DFT-r2SCAN run on Er3RhB4 [P-6m2, hexagonal] (remark: 4f moments left out) finished: net magnetic moment = 0.00 μB per atom
DFT-r2SCAN run on YSc3C3 [R3c, rhombohedral] finished: density = 4.27 g/cm³, energy above competing phases = 45 meV/atom, cohesive energy = 6.12 eV/atom
r2SCAN, for its lowest face run on Rh7AsP3 [I4/mmm] finished: surface energy = 0.28 J/m²
DFT-r2SCAN run on monoclinic Nb6C5 [C2/m, monoclinic] finished: volume = 12.2 Å³ per atom [experimental value: volume = 12.00 Å³/atom (diffraction)]
DFT-r2SCAN run on Nb3SeS4 [R3m] finished: formation energy = -1.26 eV per atom
DFT-r2SCAN run on Re3Si [P42/n] (remark: with spin-orbit coupling) finished: energy above competing phases = 102 meV/atom
DFT-r2SCAN run on Ba4Th3O10 [Pbca] finished: volume = 19.0 Å³ per atom
r2SCAN+rVV10 run on Pt2Sb3Te [Pm, monoclinic] finished: density = 10.13 g/cm³, energy above competing phases = 45 meV/atom, cohesive energy = 4.32 eV/atom, states at Fermi level = 0.32 per eV per atom
DFT-r2SCAN run on CrCoB8 [P21212, orthorhombic] finished: volume = 7.3 Å³ per atom
r2SCAN+rVV10 run on InSe [P3m1] finished: density = 5.26 g/cm³, energy above competing phases = 142 meV/atom, cohesive energy = 3.19 eV/atom [experimental value: InSe (rhombohedral, R3m): density = 5.59 g/cm³]
r2SCAN+D4 run on Sc6NbTe7Br7 [C2, monoclinic] finished: density = 4.57 g/cm³, energy above competing phases = 121 meV/atom
DFT-r2SCAN run on HgAlSiO4(OH) [Pnma] finished: shear modulus = 72 GPa, Young's modulus = 184 GPa
DFT-r2SCAN run on HfCoSn [F-43m, cubic] finished: largest atomic moment = 1.02 μB, magnetisation = 0.00 T, size of the spin polarisation at Fermi level = 0.00 %, lead of parallel spins over the best other order = -16 meV per magnetic atom
DFT-HSE06 run on Y4Mg4ON2Se5BrF [P-1, triclinic] finished: calculated least direct gap = 3.61 eV
DFT-r2SCAN run on Fe2In2O7 [Fd-3m, cubic] finished: bulk modulus = 228 GPa
DFT-r2SCAN run on Sc3Ag2Zn2 [Immm, orthorhombic] finished: volume = 19.1 Å³ per atom
r2SCAN+rVV10 run on NbIn [P4/nmm, tetragonal] finished: volume = 21.6 Å³ per atom
DFT-HSE06 run on TlSrPb2SnV3O12 [P-1, triclinic] finished: formation energy = -2.10 eV per atom
DFT-r2SCAN run on Mo3SiB2 [I-4m2, tetragonal], no spin finished: density = 8.13 g/cm³, cohesive energy = 6.13 eV/atom, states at Fermi level = 0.374 per eV per atom
DFT-r2SCAN run on hafnium (Hf) [Imm2, orthorhombic] (remark: with most of the surface rearranged) finished: mean surface energy of the equilibrium shape = 1.69 J/m², share of the equilibrium shape on its main form of face = 27 %, flatness of the equilibrium shape = 1.1, elongation of the equilibrium shape = 1.05, formation energy of a 5 nm particle = 0.432 eV per atom
DFT-r2SCAN run on LiVO2(OH)2 [P21, monoclinic] finished: shear modulus = 8 GPa, Young's modulus = 21 GPa
r2SCAN+rVV10 run on (100) BaPbTe2 surface [I41/amd, tetragonal] finished: ionization potential = 4.61 eV
DFT-PBEsol run on ScPt4Zn11 [P4/mmm] finished: density = 11.33 g/cm³, energy above competing phases = 25 meV/atom, states at Fermi level = 0.23 per eV per atom
r2SCAN+rVV10 run on KTmZrSe4 [Pnma, orthorhombic] finished: formation energy = -1.82 eV per atom